Computed values

Compound; Symmetry; System; Theory; Average volume per atom [A^3/atom]; expt.
Be3MgSeTe3; R3m; -; PET-OMat-S (machine-learned potential); 23.9; -
C40 TaSi2; P6222; at 10 GPa; rVV10; 14.1; TaSi2 (P6422) at ambient pressure: volume 14.47 Å³/atom (diffraction)
MgHgZn2S4; P-4m2; -; PET-OMAD-S+D3(BJ) (machine-learned potential); 20.8; -
Zn5S2SeTe2; Cm; -; r²SCAN+rVV10; 23.2; -
TiAg3; P63/mmc; (0001) in-plane biaxial strain of +2%; DFT (PBEsol); 17.1; -
chalcopyrite AgInS2; I-42d; -4.5% biaxial strain in the (001) plane; PET-OMat-S (machine-learned potential); 24.5; unstrained AgInS2 (I-42d): volume 24.16 Å³/atom (diffraction)
Pb4Se3Te; C2/m; -; HSEsol; 29.5; -
CdPbF6; R-3; -; r²SCAN+rVV10; 14.8; -